| Formula | Symmetry | Functional | Theoretical band-gap energy [eV] | measured |
|---|---|---|---|---|
| orthorhombic Ag₅PS₄Cl₂ | Amm2, No. 38 | hybrid DFT (HSE06) | 2.6 | band gap = 2.71 eV (powder, UV-vis-NIR diffuse reflectance) |
| hexagonal LuMgNi₂P₂ | P6₃/mmc, No. 194 | DFT (r2SCAN) | 0.0 | - |
| rhombohedral Ru₂Se₃Br | R3̄, No. 148 | hybrid DFT (HSE06) | 0.8 | - |
| monoclinic RhO₂H | C2/m, No. 12 | DFT (r2SCAN) | 1.5 | - |
| ZrCuSiAs-type LaZnAsO | - | hybrid DFT (HSE06) | 1.3 | band gap = 1.5 eV (tetragonal ZrCuSiAs-type, quoted from earlier work) |
| orthorhombic KVMoF₆ | Ima2, No. 46 | r²SCAN+U | 1.8 | - |
| epsilon-In₂S₃ | - | hybrid DFT (HSE06) | 1.4 | In2S3 (β, I41/amd): band gap = 2.0 eV (direct) |
| CrVO3 | R-3 | hybrid DFT (HSE06) | 3.0 | - |